Within r2SCAN meta-GGA, PbHf(BO3)2 (space group R-3) is found to have a high-frequency relative permittivity of 3.86, a lowest optical phonon frequency at Γ of 71 cm⁻¹ and a highest Γ-point phonon frequency including LO–TO splitting of 1373 cm⁻¹.

Within band alignment in G0W0 (on r2SCAN's bands), the (11-20) surface of K₂Mg(CO₃)₂ (space group R-3m, No. 166) is found to have an E_vac − E_VBM at the G0W0 level of 8.12 eV and an electron affinity from one-shot GW of -0.17 eV.

Within r2SCANh, BiGa24Al7N32 (space group P1) is found to have a theoretical band-gap energy of 2.04 eV.

Within r2SCAN meta-GGA, the (10-2) surface of ordered Mg₁.₅Cd₀.₅Au₃ (space group P2₁/m, No. 11) is found to have a work function of 4.55 eV.

Within r2SCAN, against HSE06's band edges, interstitial Zn in orthorhombic LaYO3 (space group Pnma) is found to have a donor level below the CBM of 2.12 eV, an acceptor level above the VBM of 4.67 eV and a depth of the defect's deepest level from the nearer band edge of 2.12 eV.

The (103) surface of Sc₂RhIn (space group P4/mmm, No. 123) was studied in r2SCAN meta-GGA, where its E_surf equals 1.21 J/m².

The (01-12) surface of Ba₃CdNb₂O₉ (space group P-3m1, No. 164) was studied in r2SCAN meta-GGA, where its E_vac − E_VBM equals 5.69 eV.

The (110) surface of pyrochlore Lu₂Ru₂O₇ was studied in r2SCAN meta-GGA, where its work function equals 4.51 eV.

Within r2SCAN meta-GGA, Ba2HoSbO6 (space group Fm-3m) is found to have a minimum anti-site pair energy of 3.08 eV.

Within HSE06 hybrid DFT, ordered In₀.₅Ga₀.₅O (space group Pbca, No. 61) is found to have a theoretical band-gap energy of 1.14 eV.

Within r2SCAN meta-GGA, CoB (space group Pnma, No. 62) is found to have an elongation of the Wulff shape of 1.14, an equilibrium morphology flatness of 1.1, a surface area fraction of the dominant form on the equilibrium crystal shape of 31 %, an area-weighted mean surface energy from the Wulff construction of 2.805 J/m², an E_form (5 nm NP) of -0.116 eV atom⁻¹ and a Wadell sphericity of the Wulff polyhedron of 0.93.

Y₂Mn₅Co₁₂ (space group R-3m, No. 166) was studied in r2SCAN meta-GGA, where its enthalpy of formation equals -0.05 eV atom⁻¹.

Within r2SCAN meta-GGA, Sc₂Rh₃Ga (space group R-3m, No. 166) is found to have a theoretical density of 7.98 g cm⁻³, a formation energy ΔEcp relative to the most competing phases of 164 meV atom⁻¹, an energy of cohesion of 5.41 eV atom⁻¹ and a density of states at the Fermi level of 0.47 per eV per atom.

Within r2SCAN meta-GGA, the (001) surface of Lu₃Ir₃Ga₈ (space group Immm, No. 71) is found to have a work function of 4.17 eV.

Zr2B (space group P-6m2) was studied in r2SCAN meta-GGA, where its theoretical density equals 6.34 g cm⁻³, its formation energy ΔEcp relative to the most competing phases equals 21 meV atom⁻¹, its energy of cohesion equals 6.37 eV atom⁻¹ and its density of states at the Fermi level equals 0.52 per eV per atom.

Within an optimally tuned hybrid (PBE-based, with a spin-orbit correction), In₂TeS₂ (space group I4₁md, No. 109) is found to have a theoretical direct–fundamental bandgap difference (optimally tuned hybrid functional) of 0.00 eV.

Within r2SCAN+rVV10, SrZnPF (space group P4/nmm, No. 129) is found to have a total magnetic moment per atom of 0.00 μB/atom.

Within r2SCAN+rVV10, Y₃GaN (space group Pm-3m, No. 221) is found to have an enthalpy of formation of -1.16 eV atom⁻¹.

Interstitial Kr in Ge3Si13 (space group P1) was studied in r2SCAN meta-GGA, where its Eb of one added Kr atom equals -7.93 eV, its lattice volume expansion due to a single krypton interstitial equals 33.6 Å³ and its change in the cell's net magnetic moment due to a single krypton interstitial equals 0.00 μ_B.

LaMn₂Ge₂ (space group I4/mmm, No. 139) was studied in r2SCAN meta-GGA, where its minimum anti-site pair energy equals 2.48 eV.

CaCo₂O₄ (space group Pmmn, No. 59) was studied in r2SCAN+U, where its E_f(V_O) at the surface equals 2.08 eV.

A neutral lithium-site vacancy (VLi) in Li₄OCl₂ (space group I4/mmm, No. 139) (under lithium-rich conditions) was studied in r2SCAN meta-GGA, where its formation energy equals 3.98 eV.

Sc₃SbS (space group C2/c, No. 15) was studied in r2SCAN meta-GGA, where its theoretical density equals 4.39 g cm⁻³, its formation energy ΔEcp relative to the most competing phases equals 117 meV atom⁻¹, its energy of cohesion equals 4.79 eV atom⁻¹ and its density of states at the Fermi level equals 0.72 per eV per atom.

V₆Mo₅Ir (space group Immm, No. 71) was studied in r2SCAN meta-GGA, where its bulk modulus B equals 250 GPa.

Within HSE06 hybrid DFT, Ag2CdGeTe4 (space group I-4) is found to have a theoretical band-gap energy of 0.81 eV.

A neutral silver-site vacancy (VAg) in Ag₃Sn₂Ge₃P₆ (space group I-43m, No. 217) was studied in r2SCAN meta-GGA, where its change in total supercell magnetisation on introducing a vacancy equals 0.00 μ_B.

Tl₄Si₅O₁₂ (space group C2/c, No. 15) was studied in DD-r2SCANH with spin-orbit coupling, where its offset of the lowest direct gap above the band gap computed with DD-r²SCANH equals 0.03 eV.

CdAl₂Se₄ (space group Fd-3m, No. 227) was studied in HSE06 hybrid DFT, where its theoretical direct gap Eg^dir equals 2.52 eV and its theoretical fundamental gap including spin–orbit effects equals 2.38 eV. In the lab, CdAl2Se4 (I-4) shows a band gap of 3.08 eV (13 K, optical energy gap).

Co₅Si₃ (space group P6₃/mcm, No. 193) was studied in r2SCAN meta-GGA, where its total magnetic moment per atom equals 0.59 μB/atom.

Within DFT-LDA, SrNi₅As₃ (space group Cmcm, No. 63) (compare: elements) is found to have a band gap calculated within the local density approximation of 0.00 eV. When it is measured, the band gap is 0 eV (a metal, no gap).

Within HSE06 hybrid DFT, Cs₆OBr₄ (space group R-3c, No. 167) is found to have a theoretical direct gap Eg^dir of 3.05 eV.

Within r2SCAN+rVV10, Sr₂AuP (space group R-3m, No. 166) is found to have a theoretical density of 5.44 g cm⁻³, a formation energy ΔEcp relative to the most competing phases of 94 meV atom⁻¹ and an energy of cohesion of 3.81 eV atom⁻¹.